DFT results

At the r²SCAN level, C49 zirconium disilicide shows a cohesive energy per atom of 5.67 eV/atom.
Experimentally, CdO (Fm-3m) has a = 4.7 Å. According to vdW-DF2, CdO in Fm-3m has an a-axis lattice constant of 4.867 Å.
According to r2SCANh, silicon pyrophosphate in Pa-3 (remark: the highest of several) has a LO(Γ) frequency of 1367 1/cm.
Experiment gives IrSb3 (Im-3) a = 9.253 Å (skutterudite, 298 K). According to r2SCAN0, skutterudite iridium triantimonide has an a-axis lattice constant of 9.241 Å.
Experimentally, CaSnO3 (Pnma) has a shear modulus of 88 GPa (powder, ultrasonic interferometry). At the vdW-DF2 level, orthorhombic calcium stannate shows a shear modulus (isotropic average) of 72.1 GPa, an effective isotropic Young modulus Y of 183 GPa, an isotropic transverse contraction ratio of 0.266, a second-order elastic constant C11 of 247 GPa, a second-order elastic constant C12 of 79.1 GPa and a second-order elastic constant C13 of 88.9 GPa.
According to r2SCAN, corrected for spin-orbit coupling, manganese bismuth telluride in R-3m has a formation enthalpy of -0.28 eV/atom.
According to AM05, L21 InPd2Ti has a net spin moment of 0.00 μB/atom.
Measurements on V5O9 (P-1) find a = 5.47 Å (four-circle X-ray diffraction, on the paper's own axes). According to PBE+D3, Magnéli phase V5O9 in P-1 has an a-axis lattice constant of 5.467 Å, a b lattice parameter of 7.005 Å, a c lattice constant of 8.351 Å, an α of 69.19 deg, a lattice parameter β of 75.21 deg and a unit cell angle ∠(a, b) of 70.82 deg.
As measured, FePd3 (Pm-3m) has a formation enthalpy of -63.99 kJ/mol (high-temperature direct synthesis calorimetry). At the r²SCAN level, L12 FePd3 shows a formation enthalpy of -0.16 eV/atom.
In the lab, Be3Al2Si6O18 (P6/mcc) shows a C33 of 265 GPa (beryl, single crystal, 298 K, sea green beryl), a C44 of 66.1 GPa (hexagonal, single crystal, 298 K) and a C66 of 97.25 GPa (beryl). According to MS2, beryl (Be3Al2Si6O18) has a second-order elastic constant C33 of 288 GPa, a second-order elastic constant C44 of 64.1 GPa and a second-order elastic constant C66 of 88.6 GPa.
As measured, OsP2 (Pnnm) has a = 5.101, b = 5.902, c = 2.918 Å (on the paper's own axes). At the r²SCAN level, marcasite-type osmium diphosphide shows a b lattice parameter of 5.907 Å and a c lattice constant of 2.942 Å.
According to revPBE+D3, Ni3S2 in R32 (remark: D3 may have made this false) has a net spin moment of 0.00 μB/atom.
Experiment gives Sb2S3 (Pnma) a refractive index of 3.308 (at 1550 nm, crystalline state, ellipsometry) and a size of the birefringence of 0.75 (stibnite, single crystal, at 589 nm, difference of two measured principal indices). At the r2SCAN+rVV10 with independent particles and G0W0's gap level, stibnite (antimony sulfide) (after r2SCAN+rVV10 structural relaxation) (remark: at long wavelengths) shows an index of refraction (n) of 3.34 and an optical anisotropy Δn of 0.542.
At the PBE0 level, monazite-type lead chromate shows a shear modulus (isotropic average) of 16.5 GPa, an effective isotropic Young modulus Y of 42.3 GPa, an isotropic transverse contraction ratio of 0.283, a second-order elastic constant C11 of 83.3 GPa, a second-order elastic constant C12 of 10.3 GPa and a second-order elastic constant C13 of 21.3 GPa.
Experimentally, S3SnZr (Pnma) has a volume of 23.63 Å³/atom (295 K, diffraction). According to GGA-PBE, S3SnZr in Pnma has a mean atomic volume of 25.5 Å³ per atom.
At the BLYP level, NaO10Te4Y in P42/nbc shows a formation enthalpy of -1.57 eV/atom.
According to DD-RSH-CAM, CsAg5Te3 in P42/mnm (on the r2SCAN+rVV10 structure) (remark: without spin–orbit coupling, which may invert its bands) has a calculated bandgap of 0.68 eV.
According to r2SCAN0, Ce3Ga3Ge2O10S3 in P-62c has a formation enthalpy of -2.48 eV/atom.
In experiments on CsInTe2 (C2/c), the volume is 42.56 Å³/atom (293 K, diffraction). At the r2SCANh level, CsInTe2 in C2/c shows a mean atomic volume of 44.2 Å³ per atom.
As measured, PrScO3 (Pnma) has a band gap of 4.74 eV. According to AM05, PrScO3 in Pnma (remark: 4f levels left out) has a calculated bandgap of 4.33 eV.
When BaO (Fm-3m) is measured, the band gap is 4.2 eV (single crystal). At the G0W0@r2SCAN level, rock-salt BaO in Fm-3m (on the r2SCAN structure) shows a calculated bandgap of 3.84 eV.
At the AM05 level, Al2H2O6Si in Pnma shows an a-axis lattice constant of 8.989 Å, a b lattice parameter of 8.569 Å and a c lattice constant of 4.678 Å.
According to LAK, indium(III) chloride in C2/m has a mean atomic volume of 27.2 Å³ per atom.
Experimentally, Zn (P63/mmc) has a volume of 15.21 Å³/atom (diffraction). According to revTPSS, hcp zinc in P63/mmc has a mean atomic volume of 13.8 Å³ per atom.
Experimentally, Bi12SiO20 (I23) has a = 10.104 Å (sillenite, single crystal). At the PBE0 level, bismuth silicon oxide in I23 shows an a-axis lattice constant of 10.162 Å.
Experiment gives MgFe2O4 (Fd-3m) a formation enthalpy of -1427.7 kJ/mol (298 K). At the PBE+U level, inverse spinel magnesium ferrite in Imma shows a formation enthalpy of -2.06 eV/atom.
At the optB88-vdW level, manganese orthosilicate in Pnma shows a second-order elastic constant C33 of 237 GPa, a second-order elastic constant C44 of 40.8 GPa and a second-order elastic constant C66 of 30.0 GPa.
According to GGA-PBE, FeLa4S10Sb2 in Pbcm has a formation enthalpy of -1.41 eV/atom.
In the lab, AuGeY (P63mc) shows a volume of 20.52 Å³/atom (diffraction). At the HSE06 level, AuGeY in P63mc shows a mean atomic volume of 20.8 Å³ per atom.
In experiments on Bi12GeO20 (I23), the static permittivity is 38.7. According to GGA-PBE, sillenite-type Bi12GeO20 has an ε_s of 41.2.
As measured, AsK3Nb2Se11 (Cc) has a volume of 27.76 Å³/atom (diffraction). At the LAK level, AsK3Nb2Se11 in Cc shows a mean atomic volume of 29.8 Å³ per atom.
Measurements on AlO(OH) (Pnma) find a shear modulus of 117.2 GPa (by Brillouin spectroscopy, on a single crystal). According to vdW-DF2, diaspore (aluminium oxyhydroxide) has a shear modulus (isotropic average) of 99.3 GPa, an effective isotropic Young modulus Y of 237 GPa, an isotropic transverse contraction ratio of 0.196, a second-order elastic constant C11 of 269 GPa, a second-order elastic constant C12 of 89.8 GPa and a second-order elastic constant C13 of 57.0 GPa.